Simulation summary

[DFT-LDA] FeMnW₂ (P4/mmm), keeping the V₂MnFe lattice (remark: doubtful): Fermi velocity averaged over the Fermi surface = 2.783 10⁵ m/s
[DFT (PBE)] Ru₂TaTi (Fm-3m): Fermi velocity averaged over the Fermi surface = 3.420 10⁵ m/s
[rSCAN] Cu₃Co (Pmm2) (remark: doubtful): Fermi velocity averaged over the Fermi surface = 4.526 10⁵ m/s
[r2SCAN meta-GGA] CdSnSbBi (R3m) (remark: doubtful): Fermi velocity averaged over the Fermi surface = 8.251 10⁵ m/s
[DFT (PBE)] alpha-MnTe (P63/mmc), +0.5% uniaxial strain along [1-100]: Fermi velocity averaged over the Fermi surface = 2.848 10⁵ m/s, largest atomic spin magnetic moment = 3.862 μB, strain energy per atom = 0.000 meV per atom, σ_uniaxial (tensile > 0) = 0.283 GPa [measured: MnTe (P63/mmc): ordered moment = 4.62 μB (for Mn, at 2 K, by neutron diffraction, on a single crystal)]
[revPBE+D3(BJ)] AlAgOSe (Pmm2), P = 2 GPa: Fermi velocity averaged over the Fermi surface = 4.980 10⁵ m/s
[revTPSS] 4H hexagonal silver, relaxed from P63/mmc (remark: doubtful): Fermi velocity averaged over the Fermi surface = 13.54 10⁵ m/s
[DFT (PBE)] Ti2SiGe (P2/m), -3.6% uniaxial strain along [100], other dimensions held (remark: doubtful): Fermi velocity averaged over the Fermi surface = 3.442 10⁵ m/s